## rhombohedral Cd₅S₂SeTe₂ (space group R3m, No. 160), biaxial ε_∥ = -1%, (0001) plane
MACE-MPA-0 (machine-learned potential) results
mean atomic volume: 31 A^3/atom

## LiAsSe2 (space group Cm)
MACE-MPA-0+D3(BJ) (machine-learned potential) results
mean atomic volume: 21 A^3/atom
experiment: LiAsSe2 (Cc): volume 21.74 Å³/atom (100 K, diffraction)

## rock-salt BaSe (space group Fm-3m), +2.4% biaxial strain in the (001) plane, other dimensions held
PW91 results
calculated minimum direct band gap: 2.282 eV
experiment: unstrained BaSe (NaCl structure, Fm-3m): smallest direct gap 3.66 eV (2 K, at X)

## orthorhombic Ag₃In₃Sn₂ (space group Pmm2, No. 25)
GGA-PBE results
density of electronic states g(E) within roughly 0.2 eV on either side of the Fermi level: 0.375 states/eV per atom

## monoclinic In₃GaPAs₃ (space group Pm, No. 6)
revPBE results
remark: doubtful: it includes the strain energy of another functional's geometry
ΔH_f: -0.2 eV atom⁻¹

## tetragonal BaPdAgIn₂ (space group I4mm, No. 107)
SevenNet-0 (machine-learned potential) results
remark: without LO-TO splitting
highest-frequency Γ mode without LO–TO splitting: 126 cm-1

## monoclinic TiSiO₄ (space group P2, No. 3), under uniaxial strain of -3.6% in the [010] direction
SevenNet-0 (machine-learned potential) results
energy difference ΔE with respect to the unstrained lattice: 4.686 meV atom⁻¹
σ_uniaxial (tensile > 0): -2.400 GPa

## cubic Ba₂TiSnO₆ (space group Fm-3m, No. 225), biaxial ε_∥ = +1.5%, (110) plane
rigid-ion Morse (force field) results
mean atomic volume: 14 A^3/atom